Simulation summary

Ba3O6Se (space group R-3) by SevenNet-l3i5 (machine-learned potential) (remark: without LO-TO splitting) -> ω_max(Γ) 649 1/cm
Ba2IrSe6Zn (space group Fm-3m) by MACE-MPA-0 (machine-learned potential) -> average volume per atom 26.5 A^3/atom
CdGa2Sc2 (space group P4/mbm) by r2SCAN meta-GGA (remark: doubtful) -> cell parameter a 7.043 Å, lattice constant c 3.949 Å, average nearest-neighbor distance at the 4-coordinate Cd site 2.780 Å
Hg3Zn5S5Se3 (space group P3m1) by SOGGA -> computed band-gap energy 0.00 eV
Ti5Se4 (space group I4/m) by r2SCAN meta-GGA -> mass per unit volume 5.629 g/cm^3, mean nearest-neighbour distance 2.600 Å, cell parameter a 9.680 Å, lattice constant c 3.496 Å, average distance from the Ti site to its first coordination shell 2.919 Å
Pb2HgSnTeSe3 (space group Pm), at 6 GPa by r2SCAN meta-GGA -> longest Te–X distance (X = first-shell neighbor) 3.106 Å, change in cell volume -10.81 %
Ti2ZrSe5Te (space group P3m1), +3% biaxial strain in the (0001) plane by r2SCAN meta-GGA (remark: doubtful: the average over energy may be far from the value at the Fermi level itself, and can even change the other way) -> mean density of states in a window of roughly ±0.2 eV centred on E_F 0.224 states/eV per atom
Cl4Si (space group I-43m), pressurized to 2 GPa by GW (G0W0 from HSE06) -> computed band-gap energy 9.21 eV
Au3NbNi (space group C2/c) by PET-OMat-S (machine-learned potential) -> E_f -0.06 eV/atom
ordered TaGa0.75Al0.25 (space group Pmm2) by PET-OMat-S (machine-learned potential) -> frequency of the lowest Γ-point optical mode (negative values denote imaginary frequencies) 36.45 1/cm
NbS2, nanosheet, ΔL/L_0 = +2% along the in-plane direction orthogonal to a shortest lattice vector, other dimensions clamped by WC -> mean density of states in a window of roughly ±0.2 eV centred on E_F 0.635 states/eV per atom, E_strain 3.784 meV atom⁻¹, in-plane uniaxial stress (+ tensile, − compressive) 1.830 N/m
MoTe2 (space group P-6m2), at 2 GPa by r2SCAN+rVV10 -> CBM effective mass 0.49 m0
Ca2AgBiSe4 (space group P2/m) by sX-LDA -> computed band-gap energy 1.42 eV
Ga4Mn3 (space group Immm) by r2SCAN meta-GGA -> E_f -0.10 eV/atom
AgLi2S2Se2Ta (space group Fmm2) by G0W0+BSE -> binding energy of the first direct exciton 0.419 eV, first bright exciton energy E_X 2.978 eV, n_BSE(589 nm) 2.530
PdS6Ta2 (space group C2/m), biaxially strained by +3% in the (100) plane by HSE06+D3(BJ) -> computed band-gap energy 0.51 eV [observed: PdS6Ta2 (C2/m): band gap 0.82 eV (nanostructure, 3 layers)]
ordered AgCl0.5I0.25Br0.25 (space group Fmm2) by HSE06 hybrid DFT -> computed band-gap energy 2.54 eV
AuFeGa2Rh4 (space group P4/mmm), +3% biaxial (001) strain at constant perpendicular cell length by GGA-PBEsol -> total magnetic moment per atom 0.56 μ_B/atom
K2O4U (space group I4/mmm), biaxially strained by +3% in the (100) plane by GGA-PBEsol -> low-frequency dielectric constant 15.2
VFeIrNi (space group Pmmm), -0.5% biaxial strain in the (001) plane by GGA-PBEsol (remark: doubtful) -> total magnetic moment per atom 0.39 μ_B/atom
O4S3TeTi4 (space group I4mm), lattice fixed to that of Zr4O4TeS3 by HSE06+D3(BJ) -> computed band-gap energy 0.83 eV
In2N7Sc2Y3 (space group I4/mmm) by r2SCAN meta-GGA -> average volume per atom 13.3 A^3/atom
NbMo (space group Pm-3m) by HSE06 hybrid DFT -> bulk elastic modulus 235 GPa
CsO6SW (space group P312) by GGA-PBEsol -> average volume per atom 15.8 A^3/atom